Computed values

titanium monofluoride in Fm-3m, No. 225, at 10 GPa
functional: GGA-PBEsol
mean density of states in a window of roughly ±0.2 eV centred on EF: 0.995 states/eV per atom

SrPdGa3 in Cmcm, No. 63, +2% uniaxial strain along [100]
functional: WC
mean density of states in a window of roughly ±0.2 eV centred on EF: 0.305 states/eV per atom

MgCu2SiO4 in P-3m1
functional: r2SCAN meta-GGA
remark: doubtful
mean density of states in a window of roughly ±0.2 eV centred on EF: 0.336 states/eV per atom

hexagonal iron germanide in P6/mmm, No. 191, +1.2% shear strain between [0001] and [1-100]
functional: GGA-PBEsol
mean density of states in a window of roughly ±0.2 eV centred on EF: 0.769 states/eV per atom
electron spin polarization in an energy window around EF: -56.49 %
highest spin moment of any atom: 1.347 μ_B
strain energy: 0.478 meV per atom
shear stress: 0.917 GPa
experimental value: unstrained FeGe (hexagonal, P6/mmm): ordered moment = 1.67 μB (for Fe, 4.2 K)

ZrMoS4 in P-6m2, No. 187, -2.4% biaxial strain in the (0001) plane
functional: r2SCAN+rVV10
remark: doubtful
mean density of states in a window of roughly ±0.2 eV centred on EF: 0.122 states/eV per atom

HfV2C2Si in P3m1, No. 156, -1.2% biaxial strain in the (0001) plane
functional: AM05
mean density of states in a window of roughly ±0.2 eV centred on EF: 0.675 states/eV per atom

InMnO3 in P63/mmc
functional: PBE+U
remark: not the ground state
mean density of states in a window of roughly ±0.2 eV centred on EF: 0.071 states/eV per atom
electron spin polarization in an energy window around EF: 100 %
highest spin moment of any atom: 3.489 μ_B
experimental value: InMnO3 (P63cm): ordered moment = 3.25 μB (for Mn, at 1.5 K, by neutron diffraction, on a powder)

MgIr2Al in Fm-3m, No. 225
functional: PW91
mean density of states in a window of roughly ±0.2 eV centred on EF: 0.279 states/eV per atom
mean Fermi speed: 9.520 10⁵ m/s

Fe4Co3Ni in P4/mmm
functional: LAK
mean density of states in a window of roughly ±0.2 eV centred on EF: 0.664 states/eV per atom
electron spin polarization in an energy window around EF: -60.32 %
highest spin moment of any atom: 3.128 μ_B

TiMoSi2 in Pmm2, No. 25
functional: GGA-PBE
mean density of states in a window of roughly ±0.2 eV centred on EF: 0.461 states/eV per atom
mean Fermi speed: 5.138 10⁵ m/s

ruthenium diboride in Pmmn, No. 59, +0.8% biaxial strain in the (001) plane
functional: DFT-LDA
mean density of states in a window of roughly ±0.2 eV centred on EF: 0.218 states/eV per atom

Nb5C2N3 in R-3m, at 2 GPa
functional: GGA-PBEsol
mean density of states in a window of roughly ±0.2 eV centred on EF: 0.431 states/eV per atom

Ba2MnVO6 in Pmm2, No. 25, +3% biaxial strain in the (001) plane
functional: GGA-PBEsol
mean density of states in a window of roughly ±0.2 eV centred on EF: 0.179 states/eV per atom
electron spin polarization in an energy window around EF: 43.69 %
highest spin moment of any atom: 3.006 μ_B
mean in-plane normal stress in the tension-positive convention: 6.266 GPa

zirconium mononitride in Fm-3m, No. 225, on the lattice of NbN
functional: GGA-PBEsol
mean density of states in a window of roughly ±0.2 eV centred on EF: 0.295 states/eV per atom
mean Fermi speed: 11.14 10⁵ m/s

VBC in P-6m2, -1.2% biaxial strain in the (11-20) plane
functional: RPBE
mean density of states in a window of roughly ±0.2 eV centred on EF: 0.599 states/eV per atom
mean Fermi speed: 4.603 10⁵ m/s

CoPd in P-6m2, No. 187
functional: r2SCAN meta-GGA
mean density of states in a window of roughly ±0.2 eV centred on EF: 0.950 states/eV per atom
mean Fermi speed: 3.600 10⁵ m/s
electron spin polarization in an energy window around EF: -72.88 %
highest spin moment of any atom: 2.170 μ_B
experimental value: Co0.5Pd0.5 (alloy, Fm-3m): ordered moment = 1.97 μB (for Co, magnetic diffuse neutron scattering)

bismuth antimonate in P-4m2, No. 115, at 12 GPa
functional: GGA-PBE
mean density of states in a window of roughly ±0.2 eV centred on EF: 0.159 states/eV per atom

CuAlCr2Te6 in R3, No. 146
functional: GGA-PBE
mean density of states in a window of roughly ±0.2 eV centred on EF: 0.499 states/eV per atom
electron spin polarization in an energy window around EF: 26.43 %
highest spin moment of any atom: 2.801 μ_B

Zr2TaC3 in P-3m1, No. 164
functional: GGA-PBE
mean density of states in a window of roughly ±0.2 eV centred on EF: 0.254 states/eV per atom
intraband plasma frequency ωp (isotropic average): 5.014 eV
unscreened plasma energy in the basal plane: 4.970 eV
intraband plasma frequency ωp (E ∥ c): 5.102 eV
bulk resistivity × MFP, directional mean: 13.45 10⁻¹⁶ Ω m²
(ρλ)_ab: 13.68 10⁻¹⁶ Ω m²

PtReS4 in P2/m, No. 10
functional: optB88-vdW
mean density of states in a window of roughly ±0.2 eV centred on EF: 0.571 states/eV per atom

La2ScTiO6 in P4/mmm, No. 123
functional: GGA-PBE
remark: doubtful
mean density of states in a window of roughly ±0.2 eV centred on EF: 0.423 states/eV per atom
electron spin polarization in an energy window around EF: 21.11 %

PbSi2CGe2 in Cm, No. 8
functional: RPBE
remark: doubtful
mean density of states in a window of roughly ±0.2 eV centred on EF: 0.330 states/eV per atom

HfTa2TiSi4 in Pmm2, No. 25
functional: r2SCAN meta-GGA
mean density of states in a window of roughly ±0.2 eV centred on EF: 0.441 states/eV per atom

LaPdGa6 in P4/mmm, No. 123, -2.4% biaxial strain in the (110) plane
functional: GGA-PBE
mean density of states in a window of roughly ±0.2 eV centred on EF: 0.297 states/eV per atom
strain energy: 7.615 meV per atom
mean in-plane normal stress in the tension-positive convention: -2.430 GPa

LiZrNbAg in Pmm2, No. 25, -1% biaxial strain in the (100) plane
functional: r2SCAN meta-GGA
mean density of states in a window of roughly ±0.2 eV centred on EF: 0.831 states/eV per atom
mean in-plane normal stress in the tension-positive convention: -1.450 GPa

TiMoSe4 in P-6m2, No. 187, +1% uniaxial strain along [0001]
functional: GFN1-xTB (tight binding)
remark: doubtful: it relaxed to a cell whose proportions differ from the given one's by over 8%
mean density of states in a window of roughly ±0.2 eV centred on EF: 0.270 states/eV per atom
strain energy: 0.211 meV per atom
σ (uniaxial, tension positive): 0.691 GPa

Hf2Ni in I4/mcm, No. 140
functional: GGA-PBEsol
mean density of states in a window of roughly ±0.2 eV centred on EF: 0.952 states/eV per atom
intraband plasma frequency ωp (isotropic average): 2.309 eV
unscreened plasma energy in the basal plane: 2.275 eV
bulk resistivity × MFP, directional mean: 20.04 10⁻¹⁶ Ω m²
(ρλ)_ab: 20.60 10⁻¹⁶ Ω m²
ρλ along the c-axis: 19.00 10⁻¹⁶ Ω m²

Co4InBi in P-6m2, No. 187, at 3 GPa
functional: SCAN
remark: doubtful: the run may have ended in a false, metastable or unconverged electronic or spin state
mean density of states in a window of roughly ±0.2 eV centred on EF: 1.419 states/eV per atom
electron spin polarization in an energy window around EF: -77.28 %
highest spin moment of any atom: 1.747 μ_B

HfWSi in Ima2, No. 46
functional: GGA-PBE
mean density of states in a window of roughly ±0.2 eV centred on EF: 0.523 states/eV per atom

In2PBi in R3m, No. 160, -1.6% uniaxial strain along [11-20]
functional: GGA-PBEsol
mean density of states in a window of roughly ±0.2 eV centred on EF: 0.168 states/eV per atom
mean Fermi speed: 3.993 10⁵ m/s
strain energy: 0.966 meV per atom
σ (uniaxial, tension positive): -0.633 GPa

Pb5C3Ge2 in P3m1
functional: GGA-PBE
mean density of states in a window of roughly ±0.2 eV centred on EF: 0.250 states/eV per atom

SrAlSi in P-6m2, No. 187
functional: r2SCAN meta-GGA
mean density of states in a window of roughly ±0.2 eV centred on EF: 0.387 states/eV per atom
mean Fermi speed: 6.009 10⁵ m/s